Calculated properties

Calculations on a neutral Te interstitial in InGa3Te4 in P3m1 (32-atom cell) with HSE06@PBE yield a calculated widest gap near the Fermi level of 0.535 eV and a calculated gap between filled and empty levels of 0.535 eV.
Calculations on In3P2As in No. 156 with mBJ yield a calculated widest gap near the Fermi level of 1.129 eV and a calculated gap between filled and empty levels of 1.129 eV.
Experimentally, Si0.5Ge0.5 (alloy, amorphous) has an optical gap of 1.45 eV (film, hydrogenated a-Si,Ge:H, about 50 at.% Ge, glow discharge, Tauc plot). Calculations on SiGe in No. 8 (-1% biaxial strain in the (10-10) plane ({211} of the parent cubic lattice)) with WC yield a calculated widest gap near the Fermi level of 0.283 eV and a calculated gap between filled and empty levels of 0.283 eV.
Calculations on a W atom occupying a Ta lattice site (W(Ta)) (site 2 of 2) in LaYTa2O8 in No. 3 (1/4 substitution) with HSE06@PBE yield a calculated widest gap near the Fermi level of 3.495 eV, a calculated gap between filled and empty levels of 1.673 eV, a net spin moment of the cell of 1 μB and a largest spin moment on one atom of 0.616 μB.
As measured, BiSbSe2Te (alloy, R-3m) has a band gap of 0.16 eV (300 K, onset of infrared transmittance). Calculations on BiSbSe2Te in No. 160 with r²SCAN+D3(BJ) yield a calculated widest gap near the Fermi level of 0.586 eV and a calculated gap between filled and empty levels of 0.586 eV.
With r2SCAN, we obtain for a neutral O interstitial (O(i)) in TaNbO5 in No. 26 (28-atom simulation cell) a calculated widest gap near the Fermi level of 2.451 eV and a calculated gap between filled and empty levels of 2.451 eV.
With HSE06@PBE, we obtain for a neutral S vacancy (V(S)) (site 1 of 3) in a sheet of Ga8Se5S3 (32-atom simulation cell) a calculated widest gap near the Fermi level of 1.156 eV and a calculated gap between filled and empty levels of 1.156 eV.
Calculations on a neutral O vacancy (V(O)) (site 3 of 4) in SnSiO4 in No. 4 (24-atom simulation cell) with LAK yield a calculated widest gap near the Fermi level of 2.515 eV and a calculated gap between filled and empty levels of 2.515 eV.